Simulation summary

* trigonal carbon dioxide (CO2) (space group #152): SevenNet-l3i5+D3(BJ) (machine-learned potential) mean atomic volume 7.5 Å³ per atom; vs expt.: CO2 (Pa-3): volume 14.82 Å³/atom (150 K, diffraction)
* monoclinic ordered AlSb0.25P0.25As0.5 (space group #6), (001)-plane biaxial strain: -3%: PBEsol mean atomic volume 22.7 Å³ per atom
* orthorhombic In7P5As2 (space group #44), Imm2 ordering, 29% unlike pairs: PET-OMat-S (machine-learned potential) mean atomic volume 27.3 Å³ per atom
* ilmenite-type MgGeO3 (space group R-3): PBE mean atomic volume 10.1 Å³ per atom; vs expt.: volume 9.67 Å³/atom (diffraction)